Computed values

Calculations on CuNaO [#139] with PW91 yield an average volume per atom of 15.7 A^3/atom. As measured, it has a volume of 15.27 Å³/atom (diffraction).
With DFT (PBEsol), we obtain for AlGa5As6 [#8] an average volume per atom of 22.7 A^3/atom.
With r2SCAN+D3(BJ), we obtain for ordered InP0.5As0.5 [#115] an average volume per atom of 26.7 A^3/atom.
With PET-OMAD-S (machine-learned potential), we obtain for In5N2P2As [I-4m2] (-1% biaxial strain in the (001) plane) an average volume per atom of 21.3 A^3/atom.
With DFT (LDA), we obtain for ordered Sn0.5Ge0.1Si0.4 [#44] (-1% biaxial strain in the (001) plane) an average volume per atom of 26.2 A^3/atom.
Calculations on AlSb [Cmcm] with PET-MAD-S 1.6 (machine-learned potential) yield an average volume per atom of 23.2 A^3/atom. As measured, AlSb (F-43m) has a volume of 28.86 Å³/atom (diffraction).
Calculations on Ti2PbGeO6 [#99] with MACE-MPA-0 (machine-learned potential) yield an average volume per atom of 14.2 A^3/atom.
Calculations on Ge4Si [Imma] with PET-OMat-S (machine-learned potential) yield an average volume per atom of 23.1 A^3/atom.